Simulation summary

According to PET-OMat-S (machine-learned potential), InGaAlN3 in P3m1 has a volume of 13 Å³ per atom.
According to DFT-r2SCAN, HfPtSi2 in Pmma, orthorhombic has a density of 11.01 g/cm³, a mean distance to the nearest neighbour of 2.545 Å, a lattice constant a of 7.311 Å, a lattice constant b of 3.624 Å, a lattice constant c of 4.891 Å and a mean distance from the Hf site to its 10 nearest neighbours of 2.855 Å.
According to SCAN, cubic PbTiO3 (input space group Pmmm, No. 47) has a volume of 12 Å³ per atom. In the lab, PbTiO3 (P4mm) shows a volume of 12.68 Å³/atom (298 K, diffraction).
According to rev-vdW-DF2, hexagonal Ni2Si has a calculated band gap of 0.0 eV. Experiment gives Ni2Si (Pnma) a band gap of 0 eV (metallic, no gap).